Simulation summary

1. BaPbTiNbO6 (space group I4/mmm): vdW-DF3-opt2 electronic density of states near the Fermi level (within about 0.4 eV) 0.242 states/eV per atom
2. TiSnS2Se2 (space group Cm): vdW-DF electronic density of states near the Fermi level (within about 0.2 eV) 0.251 states/eV per atom
3. YCr4C4 (space group I4/m): r2SCAN electronic density of states near the Fermi level (within about 0.2 eV) 0.487 states/eV per atom, spin polarization ratio near the Fermi energy 32.80 %, largest on-site spin moment 1.090 Bohr magnetons
4. CoIr4Zn (space group P4/mmm): rVV10 (remark: doubtful) magneto-crystalline anisotropy energy per atom (positive values indicate an easy axis) 0.234 meV/atom, volumetric magnetocrystalline anisotropy K_mc (positive for easy axis, negative for easy plane) 2.636 MJ/m³
5. HfNbTaTiC4 (space group P-1): HSE06 calculated band gap E_g 0.00 eV
6. CuMnO2 (space group P-1): PBEsol hole eff. mass (directional harmonic avg.) 1.608 m₀, largest on-site spin moment 3.475 Bohr magnetons; vs experimental value: ordered moment = 3.03 μB (triclinic low-temperature crednerite (C-1 setting), for Mn, 4 K, neutron powder diffraction)
7. Rh2CoPb (space group I4/mmm): r2SCAN (remark: doubtful: it relaxed to a cell whose proportions differ from the given one's by over 8%) V/N 15.4 Å³/atom
8. CuInTe2 (space group Pm): LDA (remark: doubtful: it includes the strain energy of another functional's geometry) E_form -0.06 eV atom⁻¹; vs experimental value: CuInTe2 (I-42d): formation enthalpy = -107.1 kJ/mol, or -0.2775 eV/atom
9. C2H6Zn (space group P21/c), P = 4 GPa: PET-OMat-S+D3(BJ) (machine-learned potential) V/N 7.7 Å³/atom
10. iron(III) oxyfluoride (space group P41212): HSE06 (remark: not the ground state) largest on-site spin moment 4.149 Bohr magnetons; vs experimental value: FeOF (tetragonal, P42/mnm): ordered moment = 4.8 μB (for Fe, neutron diffraction)
11. A15 Mo3Pt (space group Pm-3n), -2% biaxial strain in the (001) plane: r2SCAN density 13.25 g/cm^3, average distance from each atom to its closest neighbor 2.529 Å, minimum first-shell distance around Mo 2.424 Å, first-shell Mo bond distance (max.) 3.073 Å, lattice strain Δd/d_0 of the (001) planes 1.406 %
12. PtI2Br (space group C2/c), +2% biaxial strain in the (001) plane, other dimensions held: r2SCAN elastic strain energy 1.958 meV/atom, ⟨σ_∥⟩ (tension positive) 0.473 GPa
13. IrCoPbO6 (space group P-31c): r2SCAN V/N 12.0 Å³/atom
14. calcium dioxide (space group Fm-3m): PBEsol (remark: doubtful: a missing or small moment may come from starting with too little spin, or none) E_form -1.30 eV atom⁻¹; vs experimental value: CaO2 (I4/mmm): formation enthalpy = -157.5 kcal/mol
15. Ti3MnPd4 (space group P4/mmm), (001) in-plane biaxial strain of -1.6%: PBEsol+DMFT maximum PM-phase persistent d-shell moment 0.222 Bohr magnetons, largest unscreened (instantaneous) d-shell local moment 1.878 Bohr magnetons, quasiparticle mass enhancement factor m*/m_b 1.173
16. orthorhombic dibismuth triselenide (space group Pnma), (001) in-plane biaxial strain of +1.5%: LAK effective mass of electrons 0.32 m₀; vs experimental value: unstrained Bi2Se3 (R-3m): electron mass = 0.16 m_e (density-of-states, from transport, extrapolated to band edge)
17. Cu2CdGeSe2Te2 (space group Fmm2), uniaxial [100] strain of -2.4%, laterally clamped: HSE06 calculated band gap E_g 0.64 eV
18. NbAu7 (space group Fm-3m): HISS (remark: doubtful: the cells may be in different spin or electronic states, so their differences needn't come from the stated change) C11 166.1 GPa, C12 166.8 GPa, C44 -56.50 GPa
19. Bi2SSe2 (space group R3m): HSE06+D3(BJ) calculated minimum vertical band gap 0.927 eV
20. CaIrO3 (space group P6322), at 2 GPa: r2SCAN V/N 13.3 Å³/atom; vs experimental value: CaIrO3 (Cmcm) at ambient pressure: volume = 11.34 Å³/atom (298 K, diffraction)
21. SnPt2S3Se3 (space group P3m1): r²SCAN+D3(BJ) V/N 21.3 Å³/atom
22. FeCo2Al4 (space group I4/mmm): vdW-DF electronic density of states near the Fermi level (within about 0.2 eV) 0.412 states/eV per atom, spin polarization ratio near the Fermi energy 9.81 %, largest on-site spin moment 0.233 Bohr magnetons
23. CrFeRhGe (space group F-43m): r2SCAN V/N 12.6 Å³/atom
24. C6H2F4O2 (space group P21/c): HSE06+D3 minimum first-shell distance around C 1.339 Å, first-shell C bond distance (max.) 1.386 Å
25. Hf3ZrSi2Te2 (space group P3m1): MS-B86bl electronic density of states near the Fermi level (within about 0.2 eV) 0.243 states/eV per atom
26. lanthanum copper oxysulfide (space group P4/nmm): PBEsol+U effective mass of electrons 0.59 m₀
27. La2P (space group I4/mmm), biaxially strained by -2.25% in the (001) plane, cell otherwise fixed: PBEsol electronic density of states near the Fermi level (within about 0.2 eV) 1.192 states/eV per atom, elastic strain energy 13.51 meV/atom, ⟨σ_∥⟩ (tension positive) -3.867 GPa
28. ScSb3Se4TeS (space group Pm): r²SCAN+D3(BJ) calculated band gap E_g 0.44 eV
29. MnPt4CoNi3 (space group Imm2): PBEsol+DMFT calculated band gap E_g 0.00 eV
30. FeNi5Al2 (space group I4/mmm): PET-OMat-S (machine-learned potential) (remark: without LO-TO splitting) highest-frequency Γ mode without LO–TO splitting 364 cm⁻¹
31. Au2CdSnS4 (space group Pmn21), at the lattice parameters of Au2CdGeS4: PBEsol hole eff. mass (directional harmonic avg.) 0.732 m₀
32. NdNb2Al4 (space group I4/mmm): HISS magnetization M 0.49 Bohr magnetons per atom